Calculated properties

Q: What does DFT-LDA give for tetragonal Pt<sub>3</sub>PdNi<sub>4</sub> (P4mm) (remark: without LO-TO splitting)?
A: The top optical phonon is 269 cm-1.

Task: estimate the DFT (PBEsol) result for monoclinic TiNb<sub>4</sub> (C2/m).
Answer: elastic Debye temperature 281.1 K

Task: estimate the HSE06+D3 result for triclinic C<sub>12</sub>H<sub>4</sub>F<sub>4</sub>Cl<sub>2</sub>Se<sub>2</sub> (P-1) (-1.5% uniaxial strain along [010], other dimensions held).
Answer: calculated band gap 2.61 eV

Q: What does BEEF-vdW give for MoW3Rh8 (Cm) (Cm order)?
A: The density of states within about 0.4 eV of the Fermi level is 0.766 states/eV per atom.

Task: estimate the MACE-MPA-0 (machine-learned potential) result for Ta5Nb (P-3m1) (remark: without LO-TO splitting).
Answer: top optical phonon 169 cm-1

Q: What does DFT (PBEsol) give for YbMn2Pb2 (I4/mmm) (remark: not the ground state)?
A: The energy of formation is 0.18 eV/atom.

Task: estimate the r²SCAN+rVV10 result for Bi2Se (P-3m1).
Answer: volume 31.8 Å³/atom

Task: estimate the CHGNet 0.3.0 (machine-learned potential) result for rhombohedral Cd<sub>5</sub>S<sub>3</sub>SeTe (R3m) (remark: doubtful: this method may have relaxed the cell to another structure than the given one).
Answer: volume 26.7 Å³/atom

Task: estimate the LAK result for orthorhombic AlO (Imm2).
Answer: volume 14.7 Å³/atom

Q: What does DFT-LDA give for trigonal GePbC<sub>2</sub> (P3m1) (at 1 GPa)?
A: The volume is 14.8 Å³/atom.

Task: estimate the HSE06+D3(BJ) result for triclinic C<sub>18</sub>H<sub>10</sub>Cl<sub>2</sub>O<sub>2</sub>S<sub>2</sub> (P-1).
Answer: volume 11.1 Å³/atom
Experimentally, it has a volume of 11.20 Å³/atom (130 K, diffraction).

Task: estimate the r²SCAN+rVV10 result for InB2N3 (P63/m) (at 2 GPa) (remark: doubtful).
Answer: hole mass (harmonic mean over directions) 1.576 m_e

Q: What does optPBE-vdW give for monoclinic SnWO<sub>5</sub> (C2) (+1% uniaxial strain along [010])?
A: The calculated smallest direct gap is 2.498 eV.

Task: estimate the DFT (PBEsol) result for B-Ta<sub>2</sub>O<sub>5</sub> (-1.5% uniaxial strain along [100]) (remark: doubtful).
Answer: hole mass (harmonic mean over directions) 4.805 m_e

Q: What does DFT (r2SCAN) give for rhombohedral Ti<sub>2</sub>HfVN<sub>4</sub> (R3m) (-1.5% biaxial strain in the (0001) plane)?
A: The lattice constant a is 3.000 Å, the lattice constant c is 29.75 Å, the density is 8.192 g/cm³, the mean distance to the nearest neighbour is 2.118 Å, the shortest distance from V to its first shell of neighbours is 2.091 Å and the longest distance from V to its first shell of neighbours is 2.099 Å.

Q: What does hybrid DFT (HSE06) give for orthorhombic Ir<sub>2</sub>PtNi (Pmm2) (remark: doubtful: it includes the strain energy of another functional's geometry)?
A: The energy relative to the I-4m2 structure is -4.14 meV/atom.

Q: What does hybrid DFT (HSE06) give for hexagonal Zn<sub>4</sub>ScAlO<sub>7</sub> (P6<sub>3</sub>/mmc)?
A: The calculated smallest direct gap is 3.673 eV.

Task: estimate the DFT (r2SCAN) result for tetragonal Mn<sub>2</sub>FePt<sub>2</sub>CoAl<sub>2</sub> (P-4m2) (remark: doubtful).
Answer: volume 13.5 Å³/atom

Q: What does DFT (r2SCAN) give for Co2WGe2 (I4/mmm)?
A: The density of states within about 0.2 eV of the Fermi level is 0.786 states/eV per atom.

Q: What does DFT (PBEsol) give for trigonal Y<sub>3</sub>PtCd<sub>2</sub> (P-3m1)?
A: The calculated band gap is 0.00 eV.

Q: What does BLYP give for tetragonal NbV<sub>5</sub>C<sub>4</sub> (P4/m) (remark: doubtful: it includes the strain energy of another functional's geometry)?
A: The energy of formation is -0.27 eV/atom.

Q: What does DFT (r2SCAN) give for Sr3CaNi4O8 (Pm)?
A: The volume is 12.5 Å³/atom.

Task: estimate the DFT (PBEsol) result for Be2Mg3Se2Te3 (R3m).
Answer: hole mass (harmonic mean over directions) 0.442 m_e

Q: What does hybrid DFT (HSE06) give for orthorhombic NbIr<sub>2</sub>Co (Cmcm)?
A: The calculated band gap is 0.00 eV.

Q: What does PBE0@PBE give for MgLaLuO4 (Aem2)?
A: The calculated band gap is 6.54 eV.

Task: estimate the BEEF-vdW result for cubic NiAu (Pm-3m) (on the lattice of PdAu) (remark: doubtful).
Answer: net moment 0.18 μB/atom

Q: What does DFT (r2SCAN) give for MgTiPt6 (P4/mmm)?
A: The lattice constant a is 3.928 Å, the lattice constant c is 7.822 Å, the density is 17.10 g/cm³ and the mean distance to the nearest neighbour is 2.752 Å.

Q: What does r²SCAN+rVV10 give for C10HgMn2O10 (P-1) (+3% biaxial strain in the (010) plane)?
A: The longest distance from O to its first shell of neighbours is 1.148 Å and the strain normal to the (010) plane is -1.911 %.

Task: estimate the DFT (r2SCAN) result for zircon ScVO<sub>4</sub> (-1.2% uniaxial strain along [001]).
Answer: median energy of the optical transitions 6.881 eV, energy relative to the unstrained cell 1.482 meV/atom and uniaxial stress, positive in tension -3.193 GPa

Task: estimate the MACE-MPA-0 (machine-learned potential) result for cubic ordered Cd<sub>0.125</sub>Zn<sub>0.875</sub> (Fm-3m).
Answer: energy of formation 0.06 eV/atom

Q: What does MACE-MPA-0 (machine-learned potential) give for FeCoNi2 (Pmm2)?
A: The bulk modulus is 192 GPa.

Q: What does DFT (PBEsol) give for monoclinic InGeTe<sub>3</sub> (P2<sub>1</sub>/m)?
A: The energy of formation is -0.10 eV/atom.